First-principles data

## In₃GaAlP₂As₃ [Cm]
r2SCAN results
cell volume per atom: 25 Å3/atom

## ZnHg<sub>3</sub> [#139]
PBE results
density of states N(E) averaged over approximately E<sub>F</sub> ± 0.2 eV: 0.312 states/eV per atom

## Ti<sub>3</sub>ZrSi<sub>4</sub> [#6]
PET-OMat-S (machine-learned potential) results
cell volume per atom: 16 Å3/atom

## HgCdSSe [#160], [0001] axis strained uniaxially by +0.8%
PET-OMAD-S (machine-learned potential) results
lowest optical-branch frequency at the BZ center (negative for an imaginary mode): 25.14 cm⁻¹

## rutile molybdenum dioxide [#136]
MACE-MPA-0 (machine-learned potential) results
cell volume per atom: 12 Å3/atom
expt.: volume = 11.02 Å³/atom (diffraction)

## Mn<sub>2</sub>Ba<sub>2</sub>Sb<sub>2</sub>O [#194], [0001] axis strained uniaxially by -1.5%
PBE results
remark: doubtful
density of states N(E) averaged over approximately E<sub>F</sub> ± 0.4 eV: 0.350 states/eV per atom

## AlB2 [P6/mmm], +1.5% biaxial strain in the (10-10) plane
PBE results
computed band-gap energy: 0.0 eV

## MgZn2SeTe2 [Imm2], -2.4% biaxial strain in the (001) plane
PBEsol results
longest Te–neighbour distance in the first coordination sphere: 2.746 Å
out-of-plane strain ε<sub>⊥</sub> for the (001) orientation: 2.875 %

## SiGe [#62], [010] axis strained uniaxially by +1%
GFN1-xTB (tight binding) results
computed band-gap energy: 0.0 eV
expt.: Si0.5Ge0.5 (alloy, amorphous): optical gap = 1.43 eV (film, hydrogenated a-Si,Ge:H, about 50 at.% Ge, magnetron sputtered, Tauc plot)

## LiCs<sub>2</sub>SbI<sub>6</sub> [#225], at 6 GPa
PET-OMAD-S (machine-learned potential) results
remark: without LO-TO splitting
highest-frequency Γ mode without LO–TO splitting: 353 cm⁻¹

## MoW<sub>2</sub>Nb [#10]
SevenNet-0 (machine-learned potential) results
cell volume per atom: 17 Å3/atom

## Zn<sub>2</sub>CdMgO<sub>4</sub> [#8], -1% isotropic strain within the (001) plane
MACE-MPA-0 (machine-learned potential) results
cell volume per atom: 13 Å3/atom

## B2 CoGa [Pm-3m], +1.6% uniaxial strain along [111]
r2SCAN results
density of states N(E) averaged over approximately E<sub>F</sub> ± 0.2 eV: 0.522 states/eV per atom
average Fermi velocity: 2.600 10⁵ m/s
strain-induced change in total energy: 2.020 meV per atom
uniaxial stress (tension positive): 4.435 GPa

## silicon carbide [#8]
MACE-MPA-0 (machine-learned potential) results
cell volume per atom: 11 Å3/atom
expt.: SiC (24-layer polytype, R3m): volume = 10.37 Å³/atom (diffraction)

## RbSb2 [Fd-3m]
PBEsol+D3(BJ) results
remark: doubtful
density of states N(E) averaged over approximately E<sub>F</sub> ± 0.2 eV: 0.893 states/eV per atom

## Ta<sub>2</sub>HfC<sub>2</sub>Si [#156]
rev-vdW-DF2 results
computed band-gap energy: 0.0 eV